Computed values

DFT (PBEsol) predicts that GeO8Si2Sn in P2/m has a theoretical band gap of 2.08 eV.

PW91 predicts that WP2 in C2/m (+2% biaxial strain in the (100) plane) has a theoretical band gap of 0.00 eV. When unstrained WP2 (Cmc21) is measured, the band gap is 0 eV (a metal, no gap).

GW (G₀W₀@PBE) predicts that PbSrTi2O6 in Amm2 has a theoretical band gap of 3.92 eV. In experiments on Pb0.5Sr0.5TiO3 (alloy), the optical gap is 3.55 eV (film).

HSE06 hybrid DFT gives InN3Sc2 in C2/m (+5.4% [010]/[001] shear strain) a theoretical band gap of 2.47 eV.

GW (G₀W₀@PBE) predicts that perovskite cesium calcium chloride has a theoretical band gap of 7.78 eV.

AM05 predicts that Hf2O8TiZr in Pmm2 (uniaxial [100] strain of -1.5%) has a theoretical band gap of 2.16 eV.

DFT (PBEsol) predicts that hcp tin (hcp (A3) input geometry) has a theoretical band gap of 0.00 eV. As measured, Sn (α (gray tin)) has a band gap of 0.0 eV.

optB88-vdW predicts that cubic strontium hafnate in Pm-3m has a theoretical band gap of 3.70 eV. Experimentally, SrHfO3 (Pm-3m) has a band gap of 6.1 eV (cubic perovskite).

r2SCAN meta-GGA gives wurtzite gallium(III) arsenide (uniaxial [11-20] strain of -0.75%) a theoretical band gap of 0.95 eV. Experimentally, GaAs (phase not stated) has a band gap of 1.42 eV (approximate, undoped).

PBE+D3 gives Ca2F2O in Cmmm (P = 4.5 GPa) a theoretical band gap of 3.02 eV.

DFT (PBEsol) predicts that MnNPSn in P3m1 (uniaxial [1-100] strain of +1%) has a theoretical band gap of 0.00 eV.

r2SCAN meta-GGA gives Bi2FeLaO6 in R3 (P = 5 GPa) a theoretical band gap of 1.85 eV.

LAK predicts that AuHfSeTe in R3m (P = 8 GPa) has a theoretical band gap of 0.00 eV.

DFT (PBEsol) predicts that strontium nitride iodide in R-3m (cell parameters taken from Ba2NI) has a theoretical band gap of 1.27 eV.

DFT (PBEsol) gives ordered PtGe0.25Si0.75 in Pm ((100) in-plane biaxial strain of -1.2%) a theoretical band gap of 0.00 eV.

PBE+D4 predicts that zinc telluride in R3m has a theoretical band gap of 1.31 eV. Measurements on ZnTe (F-43m) find a band gap of 2.3 eV (bulk).

TPSS predicts that Os2Si2Th in I4/mmm has a theoretical band gap of 0.00 eV.

DFT (PBE) predicts that a sheet of Zr2SnPtSe8 (+1.6% uniaxial strain along a shortest lattice vector) has a theoretical band gap of 0.38 eV.

DFT (PBEsol) predicts that N6Ta3VW2 in Pmm2 ((001) in-plane biaxial strain of -1.5%) has a theoretical band gap of 0.00 eV.

DFT-LDA predicts that chromium diselenide in P63/mmc ((0001) in-plane biaxial strain of +2%) has a theoretical band gap of 0.32 eV. As measured, CrSe2 (1H (trigonal prismatic) monolayer, P63/mmc) has a band gap of 0.75 eV (monolayer, film, nanostructure, scanning tunneling spectroscopy).

DFT (PBE) predicts that Al3Ga2N6Y in P3m1 has a theoretical band gap of 2.30 eV.

DFT (PBE) predicts that AsInS2Te in Imm2 (cell parameters taken from SbInS2Te) has a theoretical band gap of 0.36 eV.

vdW-DF-C09 predicts that FeLiNbO4 in Imma (+4.5% [100]/[010] shear strain) has a theoretical band gap of 0.00 eV.

revPBE gives ordered AlP0.5Sb0.5 in R3m ((0001) in-plane biaxial strain of +1.6%) a theoretical band gap of 0.43 eV.